DFT results

Q: What does MEAM (force field) give for Mn₅Fe (space group P6̄2m) (+3.38% shear strain between [11-20] and [1-100]) (remark: without LO-TO splitting)?
A: The highest-frequency Γ mode without LO–TO splitting is 238 1/cm.

Q: What does DFT-r2SCAN give for CoNiAgIr (space group Pmm2)?
A: The average volume per atom is 13.7 Å³ per atom.

Q: What does DFT-HSE06 give for PtZnAg₂ (space group P4mm) (on the lattice of PtAuAg2)?
A: The calculated band gap is 0.00 eV.

Q: What does SevenNet-0 (machine-learned potential) give for CaPdO3 (space group P6322)?
A: The average volume per atom is 13.9 Å³ per atom.

Q: What does DFT-r2SCAN give for ScCuTe₂ (space group P4̄2₁m)?
A: The calculated density is 5.998 g cm⁻³, the mean nearest-neighbour distance is 2.732 Å, the a is 6.635 Å, the c-axis lattice parameter is 4.575 Å and the mean bond length between the Te site and its 5 nearest neighbours is 2.830 Å.

Task: estimate the DFT-HSE06 result for AgZn2GaSe4 (space group I-42m) (+2.4% uniaxial strain along [110]).
Answer: calculated min. direct gap 1.724 eV, strain energy 2.802 meV/atom and σ_uniaxial (tensile > 0) 1.546 GPa

Task: estimate the DFT (LDA) result for Be3Hg2Se3Te2 (space group Cm) (remark: doubtful: the gap is so narrow that the bands may be inverted).
Answer: electron band mass 0.10 m₀

Task: estimate the SevenNet-l3i5 (machine-learned potential) result for FePt (space group Fddd).
Answer: average volume per atom 13.7 Å³ per atom
In experiments on FePt (P4/mmm), the volume is 13.70 Å³/atom (diffraction).

Task: estimate the DFT-r2SCAN result for Ta₂O₅ (space group Cmmm) (+0.8% biaxial strain in the (010) plane) (remark: without LO-TO splitting).
Answer: highest-frequency Γ mode without LO–TO splitting 857 1/cm

Task: estimate the PET-OMat-S (machine-learned potential) result for Na₂TlBiI₄Br₂ (space group P1).
Answer: VRH shear modulus G 4.05 GPa, isotropic Young's modulus in the Voigt–Reuss–Hill (VRH) scheme 10.91 GPa, highest zone-center phonon frequency of the computed cell 137.8 1/cm, ΔH_mix relative to Na₂TlBiI₆ (R3) and Na₂TlBiBr₆ (R3) 6.210 meV/atom, VRH Poisson's ratio 0.348 and longitudinal acoustic velocity (polycrystalline average) 1.956 km s⁻¹

Task: estimate the DFT-PBEsol result for AgCu₂I₄ (space group I4̄).
Answer: elastic stiffness constant C33 30.91 GPa, elastic stiffness constant C44 12.88 GPa, VRH Poisson's ratio 0.316, longitudinal acoustic velocity (polycrystalline average) 2.401 km s⁻¹, S-wave velocity of the polycrystalline material 1.245 km s⁻¹ and Debye temperature (elastic) 132.7 K

Q: What does MS-PBEl give for Sn₇Si (space group R3m) (+1.5% biaxial strain in the (11-20) plane, other dimensions held)?
A: The DOS near EF (about ±0.2 eV) is 0.069 states/eV per atom.

Q: What does DFT (LDA) give for CaSr₃Zn₂ (space group P4mm)?
A: The average volume per atom is 31.7 Å³ per atom.

Task: estimate the PET-OMAD-S (machine-learned potential) result for Zr2As (space group I4/mmm) (-2% uniaxial strain along [001]).
Answer: lowest optical phonon frequency at Γ (imaginary shown as negative) 94.95 1/cm

Q: What does MACE-MPA-0 (machine-learned potential) give for Ag₂HgSiTe₂Se₂ (space group Pc)?
A: The average volume per atom is 29.7 Å³ per atom.

Task: estimate the DFT (LDA) result for rhombohedral Sb2Te3 (space group R-3m) (-0.8% uniaxial strain along [1-100]) (remark: without LO-TO splitting).
Answer: highest-frequency Γ mode without LO–TO splitting 168 1/cm
Experiment gives unstrained Sb2Te3 (rhombohedral, R-3m) a highest zone-centre phonon of 165 cm⁻¹ (Raman spectroscopy).

Q: What does DFT-HSE06 give for SrTiPt₂Ga (space group I4̄m2)?
A: The average volume per atom is 20.1 Å³ per atom.

Q: What does r2SCAN+rVV10 give for Mo₃WTe₈ (space group P6̄m2)?
A: The average volume per atom is 28.3 Å³ per atom.

Task: estimate the PET-OMat-S+D3(BJ) (machine-learned potential) result for PbSi7C8 (space group R3m).
Answer: elastic stiffness constant C44 119.1 GPa, VRH Poisson's ratio 0.192, longitudinal acoustic velocity (polycrystalline average) 9.187 km s⁻¹, S-wave velocity of the polycrystalline material 5.672 km s⁻¹ and Debye temperature (elastic) 834.8 K

Task: estimate the DFT-r2SCAN result for In₅P₂AsBi₂ (space group R3m).
Answer: lowest optical phonon frequency at Γ (imaginary shown as negative) 19.45 1/cm

Q: What does DFT-r2SCAN give for BaSrLaHfO₆ (space group Cm) (remark: doubtful: the cell and its end members may not have kept one structure)?
A: The ΔH_mix relative to Ba₂LaHfO₆ (C2/m) and Sr₂LaHfO₆ (C2/m) is 4.708 meV/atom.

Q: What does rev-vdW-DF2 give for 2H-WS₂ (space group P6₃/mmc)?
A: The average volume per atom is 18.1 Å³ per atom.
In experiments on WS2 (P63/mmc), the volume is 17.68 Å³/atom (diffraction).

Q: What does r2SCAN+D3(BJ)-ATM give for InAl₃P₂As₂ (space group R3m)?
A: The calculated band gap is 1.64 eV.

Task: estimate the DFT-r2SCAN result for La₂NiZn (space group Amm2) (at 1.5 GPa) (remark: without LO-TO splitting).
Answer: highest-frequency Γ mode without LO–TO splitting 178 1/cm

Task: estimate the DFT-PBEsol result for BaIn2Ga2 (space group I4/mmm).
Answer: average volume per atom 25.1 Å³ per atom

Q: What does DFT-HSE06 give for L12 FePt₃ (space group Pm3̄m) (+1.6% biaxial strain in the (001) plane) (remark: not the ground state)?
A: The calculated band gap is 0.00 eV.

Task: estimate the r2SCAN+D3(BJ)-ATM result for Ca₂In₂S₅ (space group P3̄m1).
Answer: harmonic mean of the directional hole effective masses 0.746 m₀

Q: What does DFT-HSE06 give for Zn₃Al (space group R3̄m)?
A: The E_form is 0.03 eV atom⁻¹.

Task: estimate the DFT-r2SCAN result for KNaTiF6 (space group P312) (+3% biaxial strain in the (10-10) plane, other dimensions held).
Answer: lowest optical phonon frequency at Γ (imaginary shown as negative) 67.20 1/cm, ε∞ (isotropic average) 1.913 and polarization-averaged long-wavelength refractive index 1.383

Q: What does PET-OMat-S (machine-learned potential) give for Pb₄STe₃ (space group C2/m)?
A: The E_form is -0.43 eV atom⁻¹.

Q: What does PET-OMAD-S (machine-learned potential) give for HfZrC (space group P3m1) (remark: without LO-TO splitting)?
A: The highest-frequency Γ mode without LO–TO splitting is 583 1/cm.

Q: What does DFT-PBEsol give for HfZrCo₂Zn (space group Imm2) (+0.75% uniaxial strain along [010])?
A: The DOS near EF (about ±0.2 eV) is 0.890 states/eV per atom, the strain energy is 0.591 meV/atom and the σ_uniaxial (tensile > 0) is 1.487 GPa.